Simulation summary

r²SCAN predicts that Mo4N3 (space group I4/mmm) (under 4 GPa) has a mean atomic volume of 11 Å3/atom.
r²SCAN predicts that hexagonal cadmium telluride (relaxed from Cmc2_1) has a mean atomic volume of 35 Å3/atom. In the lab, CdTe (F-43m) shows a volume of 34.01 Å³/atom (diffraction).